First-principles data

Formula & Space group & Case & Theory & Remark & Volume [Å³/atom] & experiment \\
\hline
rhombohedral Hg$_3$ZnSe$_2$Te$_2$ & R3m, no. 160 & - & Stillinger-Weber (force field) & - & 29 & - \\
rhombohedral PbGe$_4$ & R$\bar{3}$m, no. 166 & - & PBEsol & - & 26 & - \\
Ta3Mo4 & I4mm & - & r2SCAN & - & 17 & - \\
trigonal InAl$_5$As$_3$P$_3$ & P3m1, no. 156 & under 3 GPa & r2SCAN50 & - & 21 & - \\
monoclinic V$_3$Ni$_2$ & C2/c, no. 15 & - & PBEsol & - & 12 & - \\
rock-salt yttrium nitride & - & biaxially strained by -0.5% in the (111) plane & revTPSS & - & 15 & unstrained YN (Fm-3m): volume = 14.65 Å³/atom (diffraction) \\
tetragonal Ti$_2$IrPtNi$_2$Ga$_2$ & P$\bar{4}$m2, no. 115 & - & r2SCAN & - & 14 & - \\
orthorhombic In$_2$AlAs$_3$ & Imm2, no. 44 & - & AM05 & - & 27 & - \\
triclinic C$_4$H$_5$NO$_4$Se & P$\bar{1}$, no. 2 & - & MACE-MPA-0+D3(BJ) (machine-learned potential) & - & 11 & - \\
Cs3KRb2O6 & #44 & +2.4% biaxial strain in the (001) plane & HSE06 & - & 25 & - \\
tetragonal Fe$_2$NiB & I$\bar{4}$, no. 82 & +1% uniaxial strain parallel to [001] & PBEsol & - & 9 & - \\
orthorhombic CSi$_4$ & Imm2, no. 44 & biaxially strained by +3% in the (001) plane & PBEsol & - & 16 & - \\
CuMo8 & I4/mmm & +0.5% uniaxial strain along [110] & MS0 & - & 15 & - \\
Hf2VSe4Te2 & C2/m & at 6 GPa & rev-vdW-DF2 & - & 22 & - \\
tetragonal RbMgNaTe$_2$ & I$\bar{4}$m2, no. 119 & - & r2SCAN & - & 35 & - \\
cubic Ba$_2$PtFeZn$_6$ & Fm$\bar{3}$m, no. 225 & under 4 GPa & PET-MAD-S 1.6 (machine-learned potential) & - & 21 & - \\
monoclinic Hg$_2$Ga$_2$S$_3$Te & Pm, no. 6 & - & r2SCAN & - & 26 & - \\
triclinic C$_{12}$H$_{36}$Cl$_{12}$O$_6$S$_6$Tc$_3$ & P$\bar{1}$, no. 2 & under 3 GPa & BEEF-vdW & - & 12 & - \\
rhombohedral argon & R$\bar{3}$m, no. 166 & - & rVV10 & doubtful: two programs disagree under rVV10 & 35 & - \\
Ta5Mo2 & C2/m & - & HSE06 & - & 17 & - \\
tetragonal SrMnP & P4/nmm, no. 129 & under 4.5 GPa & LDA & - & 19 & - \\
tetragonal Eu$_3$ScPt$_4$ & P4/mmm, no. 123 & - & HSE06 & - & 22 & - \\
rhombohedral B$_2$PAs & R3m, no. 160 & biaxially strained by +1.2% in the (10$\bar{1}$0) plane & PBEsol & - & 13 & - \\
rhombohedral MgNiSn$_2$O$_6$ & R3, no. 146 & opposite spins on successive (10$\bar{1}$0) layers & PBEsol & - & 11 & - \\